GGA-PBEsol predicts that the Re_Mn defect in tetragonal MnAu₅Al (space group P4/mmm, no. 123) (1 in 4) has a DOS within ~0.4 eV of EF of 0.460 states/eV per atom, a DOS spin polarization near EF of -4.99 % and a maximum local spin moment of 4.269 μ_B.

Measurements on MnWO4 (wolframite, monoclinic P2/c) find an ordered moment of 4.5 μB (for Mn, 9 K, neutron diffraction). r²SCAN predicts that MnWO4 (space group Cmcm) (remark: not the ground state) has a maximum local spin moment of 4.322 μ_B.

HSE predicts that the (100) face of monoclinic SrSnS₂ (space group P2₁/m, no. 11) (8.4 Å film) has a theoretical direct gap Eg,dir of 1.998 eV.

HSE predicts that rhombohedral ordered Sr₁.₅Ca₀.₅NH (space group R-3m, no. 166) (remark: doubtful) has a hole conductivity effective mass (directional harmonic mean) of 3.290 m_0.